Simulation summary

With r2SCAN meta-GGA, we obtain for BiYO2Se [P21/m] a theoretical least direct gap with spin-orbit coupling of 2.32 eV.
With r2SCAN+U, we obtain for SmCoO3 [Pnma] an elastic constant (C11) of 272 GPa, an elastic constant (C12) of 115 GPa, an elastic constant (C13) of 178 GPa, an elastic constant (C22) of 404 GPa, an elastic constant (C23) of 146 GPa and an elastic constant (C33) of 341 GPa.
With r2SCAN+U, we obtain for Ba3SrCo4O12 [Pmm2] a formation energy of -1.94 eV per atom.
With r2SCAN+U, we obtain for Y2NiCoO6 [P21/c] an electrons per atom (filled shells, Y 4d) of 1.2, a band centre from the valence band top (filled shells, Y 4d) of -3.37 eV, an electrons per atom (filled shells, Ni 3d) of 8.2, a band centre from the valence band top (filled shells, Ni 3d) of -3.05 eV, an electrons per atom (filled shells, Co 3d) of 6.9 and a band centre from the valence band top (filled shells, Co 3d) of -3.84 eV.
Calculations on Bi3SbTe6 [R-3m] with GW (G0W0 from r2SCAN) yield a theoretical band gap of 0.76 eV.
Calculations on Yb2S3 [Pnma] with r2SCAN meta-GGA yield a volume of 20.9 Å³ per atom. In experiments on Yb2S3 (R-3c), the volume is 24.20 Å³/atom (diffraction).
Calculations on Cs2KLaCl6 [P21/c] with r2SCAN+rVV10 yield a formation energy of -2.55 eV per atom.
With r2SCAN shifted to the HSE06 gap, we obtain for VP4 [C2/c] a refractive index at 589 nm (at 37° from a) of 4.10, a refractive index at 589 nm (at 15° from c) of 5.16 and a refractive index at 589 nm (along b) of 5.05.